Calculations on In₂O₃ (100) (space group C2/m, No. 12) (19.3 Å thick layer) with PBE0+D3(BJ) yield a calculated bandgap of 2.99 eV. When bulk In2O3 (Ia-3) is measured, the band gap is 2.93 eV (single crystal, photoelectron spectroscopy).
Calculations on HfMo₂SeTe₇W (space group Pm, No. 6) with HSE06 yield a calculated bandgap of 0.00 eV.
Calculations on Al₆As₂P₃Sb (space group C2, No. 5) with PBE yield a calculated bandgap of 0.98 eV.
With optB88-vdW, we obtain for a sheet of HfTiS2Se2 (space group P2/m) (2 layers) a calculated bandgap of 0.00 eV.
With PBEsol, we obtain for O₈ScTa₂Y (space group P2, No. 3) a calculated bandgap of 4.12 eV.
Calculations on the (100) surface of LaSi2NbO8 (space group I-4m2) (10.3 Å film) with LDA yield a calculated bandgap of 2.47 eV.
With PW91, we obtain for hcp Co (0001) (space group P6₃/mmc, No. 194) (14.1 Å thick layer) a calculated bandgap of 0.00 eV. Measurements on bulk Co (P63/mmc) find a band gap of 0 eV (a metal, no gap).
Calculations on zinc blende BP (110) (9.6 Å thick layer) with PBE yield a calculated bandgap of 0.51 eV. Experimentally, bulk BP (adamantine, F-43m) has a band gap of 2.0 eV (300 K).
Calculations on GeMgMn (100) (space group P4/nmm, No. 129) (7.8 Å thick layer) with RPBE yield a calculated bandgap of 0.00 eV.
Calculations on LaNiPtSi₂ (100) (space group I4mm, No. 107) (4.2 Å thick layer) with PBEsol yield a calculated bandgap of 0.00 eV.
Calculations on B2 AlRh (110) (8.5 Å thick layer) with PBEsol yield a calculated bandgap of 0.00 eV.
Calculations on a (001) surface slab of Si₂Ti (ca. 11 Å thick, outermost titanium exchanged for zirconium) with PBEsol yield a calculated bandgap of 0.00 eV.
Calculations on the (010) surface of Si2As2O (space group Cmc21) (12.6 Å film) with HSE06@PBE yield a calculated bandgap of 1.14 eV.
With PBEsol, we obtain for the (110) surface of InAlSb2 (space group I-42d) (6.7 Å film) (remark: doubtful: the gap is so narrow that the bands may be crossed or inverted) a calculated bandgap of 0.13 eV.
With LDA, we obtain for AsGaInSb (11-20) (space group P3m1, No. 156) (4.2 Å thick layer) a calculated bandgap of 1.32 eV.
Calculations on Nb₃S₅Se (space group Cm, No. 8) with PBE+D3(BJ) yield a calculated bandgap of 0.00 eV.
Calculations on GeCSi10 (space group Cm) with GFN1-xTB (tight binding) yield a calculated bandgap of 0.18 eV.
Calculations on Ge (110) (space group Ia-3, No. 206) (H-terminated 7.4 Å slab) with PBEsol yield a calculated bandgap of 0.58 eV.
Calculations on Ag (space group I4/mmm, No. 139) with revPBE yield a calculated bandgap of 0.00 eV. In experiments on Ag (phase not stated), the band gap is 0 eV (a metal, no gap).
Calculations on Al₂AsP (11-20) (space group R3m, No. 160) (9.9 Å thick layer) with PBE0@PBE yield a calculated bandgap of 2.13 eV.
With PBEsol, we obtain for the (11-20) surface of Li4MgHg2Ge (space group R3m) (6.8 Å film) a calculated bandgap of 0.00 eV.
Calculations on an isolated sheet of AlGaIn₂Se₂Te₂ with PBE0@PBE yield a calculated bandgap of 1.76 eV.
With HSE03, we obtain for tetragonal O₃SrZr a calculated bandgap of 4.94 eV.
With PBE+D3(BJ), we obtain for an isolated sheet of GeS₈Sn₃ (space group P2/m, No. 10) (2L) a calculated bandgap of 1.13 eV.
Calculations on HfO₁₆Si₂Zr₅ (space group I-4m2, No. 119) with HSE06@PBE yield a calculated bandgap of 5.88 eV.
With PBE+D3, we obtain for Bi₂Ca₂OSr₂ (100) (space group Imm2, No. 44) (7.2 Å thick layer) a calculated bandgap of 0.00 eV.
Calculations on Ga₆N₅P (space group Cm, No. 8) with PBE yield a calculated bandgap of 1.03 eV.
With HSE03, we obtain for a sheet of BiBr3 (space group P-31m) (2 layers) a calculated bandgap of 3.40 eV.
Calculations on Al₃As₅Ga₂ (11-20) (space group Cm, No. 8) (8.0 Å thick layer) with HSE06 yield a calculated bandgap of 1.77 eV.
With PBE, we obtain for GeSn (110) (space group F-43m, No. 216) (H-terminated 6.6 Å slab) a calculated bandgap of 0.84 eV.
With PBE, we obtain for BaCu₂Ga (space group R-3m, No. 166) a calculated bandgap of 0.00 eV.
With HSE06@PBE, we obtain for CaLi₂O₄Si (100) (space group I-42m, No. 121) (12.6 Å thick layer) (remark: doubtful: the cell may not be fully relaxed) a calculated bandgap of 5.55 eV.